Simulation summary

Formula & Symmetry & System & Functional & Remark & Result & measured \\
\hline
trigonal magnesium sulfide MgS & P3m1 & - & HSE06 & - & calculated smallest direct gap 4.525 eV; hole mass (harmonic mean over directions) 0.852 m_e & - \\
ZnB2O4 & I4/m & - & HSE06 & - & calculated smallest direct gap 6.084 eV; hole mass (harmonic mean over directions) 2.793 m_e & - \\
trigonal ZnCd$_5$S$_2$Te$_4$ & P3m1 & - & LDA & doubtful: the gap is so narrow that the bands may be crossed or inverted & calculated smallest direct gap 0.102 eV & - \\
rhombohedral indium aluminum phosphide In$_3$Al$_2$P$_5$ & R3m & - & DD-r2SCANH & - & calculated smallest direct gap 2.204 eV & In3Al2P5 (alloy, P63mc): band gap 2.23 eV (nanostructure, 300 K, photoluminescence) \\
beta-BeO & - & +3% equibiaxial strain in (100), other strain components zero & DD-RSH-CAM & - & calculated smallest direct gap 10.78 eV; median energy of the optical transitions 18.09 eV & unstrained BeO (wurtzite, P63mc): band gap 10.6 eV \\
hexagonal W$_3$Se$_2$Te$_4$ & P-6m2 & - & HSEsol & - & calculated smallest direct gap 0.725 eV & - \\
tetragonal magnesium scandium aluminum telluride MgScAlTe$_4$ & I-4 & -1% uniaxial strain parallel to [110] & r2SCANh & - & calculated smallest direct gap 2.518 eV & - \\
trigonal Sn$_4$GeS$_4$Se$_6$ & P3m1 & +3.6% uniaxial strain parallel to [0001] & HSE06+D3 & - & calculated smallest direct gap 1.057 eV; energy relative to the unstrained cell 1.246 meV/atom; uniaxial stress, positive in tension 0.492 GPa & - \\